YScAl₂N₄ (R3m)
functional: SevenNet-0 (machine-learned potential)
atomic volume: 11 Å3/atom

Mg2CdZnSe4 (P-42m)
functional: PBEsol
formation energy per atom: -0.9 eV per atom

ScZrW₄ (F-43m), under biaxial strain of -1.5% in the (111) plane
functional: vdW-DF3-opt2
density of states N(E) averaged over approximately E_F ± 0.2 eV: 0.667 states/eV per atom
elastic strain energy: 9.222 meV/atom
average in-plane stress (tensile positive): -5.466 GPa

BaB2ZrO6 (R-3)
functional: HSE06
calculated minimum direct band gap: 6.170 eV

ordered Sc₀.₂In₀.₆Ga₀.₂N (R3m)
functional: SOGGA
atomic volume: 14 Å3/atom

ordered Mo₀.₅W₀.₅Se₁.₇₅S₀.₂₅ (Cm), -1.5% [001] uniaxial strain, lateral dimensions fixed
functional: r2SCAN+D3(BJ)
average nearest-neighbor distance: 2.485 Å
shortest W nearest-neighbour distance: 2.513 Å
longest center-to-vertex distance in the W coordination polyhedron: 2.524 Å

Ir₂ZnGe (Fm-3m)
functional: SOGGA
density of states N(E) averaged over approximately E_F ± 0.2 eV: 0.397 states/eV per atom
average v_F: 3.654 10⁵ m/s
arithmetic mean of the Voigt and Reuss shear moduli: 53.84 GPa
VRH Young's modulus: 151.0 GPa
elastic tensor component C11: 294.9 GPa
elastic tensor component C12: 236.7 GPa

wurtzite Si₀.₅Ge₀.₅ (P6₃mc), +1.2% shear, axes [11-20] and [0001]
functional: PBEsol
remark: without LO-TO splitting
ω_max(Γ): 404 cm⁻¹
experimental value: Si0.5Ge0.5 (diamond-type random alloy, Fd-3m): highest zone-centre phonon = 490 cm⁻¹ (film, 300 K, Raman scattering)

SrMg₂CuGa (I4mm), cell parameters taken from SrMg₂AuGa
functional: r2SCAN
density of states N(E) averaged over approximately E_F ± 0.2 eV: 0.659 states/eV per atom
free-carrier plasma energy averaged over all directions: 5.723 eV
basal-plane Drude plasma energy ħω_p: 5.554 eV
unscreened plasma frequency along c: 6.047 eV
orientationally averaged ρλ figure of merit: 10.63 10⁻¹⁶ Ω m²
basal-plane ρλ: 10.28 10⁻¹⁶ Ω m²

ordered Ba₀.₅Sr₀.₂₅Ca₀.₂₅Te (Cmmm)
functional: PBEsol
directionally averaged hole effective mass (harmonic mean): 0.324 m₀
arithmetic mean of the Voigt and Reuss shear moduli: 19.80 GPa
VRH Young's modulus: 49.87 GPa
ω_max(Γ) of the simulation cell: 154.8 cm⁻¹
E_mix (ref. Ba₃CaTe₄ and Sr₃CaTe₄, both Cmmm): 27.4 meV/atom
VRH Poisson's ratio: 0.259

Mg₃PCl₃ (Pm)
functional: r2SCAN
atomic volume: 27 Å3/atom

BaZnGe (P6₃/mmc), under biaxial strain of +2.4% in the (0001) plane
functional: HSEsol
density of states N(E) averaged over approximately E_F ± 0.2 eV: 0.078 states/eV per atom
elastic strain energy: 9.942 meV/atom
average in-plane stress (tensile positive): 2.416 GPa

BaCuSiGe₂ (I4mm)
functional: r2SCAN
atomic volume: 20 Å3/atom

Sr₂PdPtP₂ (Pc)
functional: r2SCAN+D3(BJ)-ATM
atomic volume: 21 Å3/atom

ordered ZrSSe₀.₅Te₀.₅ (P3m1), under biaxial strain of +1.5% in the (0001) plane
functional: LDA (VWN)
density of states N(E) averaged over approximately E_F ± 0.2 eV: 0.267 states/eV per atom

ordered Al₀.₅In₀.₅P₀.₇₅Sb₀.₂₅ (Pmm2)
functional: LDA
remark: doubtful
directionally averaged hole effective mass (harmonic mean): 0.350 m₀